DFT results

Compound & Symmetry & Case & Functional & Remark & Result & experimental value \\
\hline
intermetallic NbRu$_2$Pt & P4/mmm & tantalum incorporated on the niobium sublattice (Ta$_{Nb}$), 1 of 8 replaced & WC & doubtful: it includes the strain energy of another functional's geometry & substitution energy -0.22 eV & - \\
layered lithium niobite & - & tin incorporated on the niobium sublattice (Sn$_{Nb}$), 1 of 8 replaced & HISS & doubtful: the step to a band edge, which was taken from another method's bands, may not hold here & calculated gap between filled and empty levels 0.125 eV & - \\
PbTe2 & Pa-3 & (001) surface, 15.3 Å film & r²SCAN & - & surface energy 0.16 J/m² & - \\
(010) intermetallic BaMg$_5$Pt$_2$ surface & Immm & thickness t = 8.2 Å & HSE06 & doubtful: it includes the strain energy of another functional's geometry & surface energy 0.72 J/m² & - \\
(110) intermetallic TiV$_2$Mo surface & F$\bar{4}$3m & thickness t = 8.6 Å & r²SCAN & - & density of states within about 0.2 eV of the Fermi level 1.442 states/eV per atom & - \\
CdZn$_5$Se$_6$ (cadmium zinc selenide) & C222 & - & PBE0 & - & calculated widest gap near the Fermi level 2.783 eV; calculated gap between filled and empty levels 2.783 eV & CdZn5Se6 (alloy, F-43m): band gap 2.43 eV (295 K, free-exciton photoluminescence) \\
Cu$_2$CdSnSSe$_3$ & Cm & - & HISS & - & calculated gap between filled and empty levels 1.155 eV & - \\
LaCu$_2$P$_2$ (lanthanum copper phosphide) & P4/nmm & (100)-oriented surface, thickness t = 4.2 Å & PBEsol & - & density of states within about 0.2 eV of the Fermi level 0.449 states/eV per atom & - \\
intermetallic TaFe$_4$Zn & F$\bar{4}$3m & neutral vacant zinc site (Va$_{Zn}$), 24-atom supercell, elemental reference states & OFR2 & doubtful: it includes the strain energy of another functional's geometry & formation energy 2.72 eV & - \\
K3AlO3 & C2/m & Pb substituting for Al, 1 in 4 & r²SCAN & - & substitution energy 6.37 eV & - \\
In5GaAs3Sb3 & Pmm2 & - & BEEF-vdW & - & calculated gap between filled and empty levels 0.000 eV & - \\
KTaO3 & C2/c & - & PBEsol & - & formation energy -2.61 eV per atom & KTaO3 (perovskite, Pm-3m): formation enthalpy -1408 kJ/mol (powder, calorimetry) \\
SrSc$_2$Te$_4$ (strontium scandium telluride) & P2$_1$/m & silver incorporated on the strontium sublattice (Ag$_{Sr}$), 1 of 4 replaced & rev-vdW-DF2 & - & calculated gap between filled and empty levels 0.000 eV & - \\
SrBi$_2$ZrO$_6$ (strontium bismuth zirconium oxide) & R3 & germanium incorporated on the bismuth sublattice (Ge$_{Bi}$) (site 2 of 2), 1 of 8 replaced & HSE06 & - & substitution energy 0.00 eV & - \\
BaSr$_3$Ca$_2$Tc$_2$O$_{12}$ & P$\bar{4}$ & - & PBEsol+DMFT & - & calculated band gap 0.00 eV & - \\
KNa$_2$Cu$_3$P$_2$ (potassium sodium copper phosphide) & R$\bar{3}$m & neutral vacant phosphorus site (Va$_{P}$), 32-atom supercell, elemental reference states & MACE-MPA-0 (machine-learned potential) & - & formation energy 2.34 eV & - \\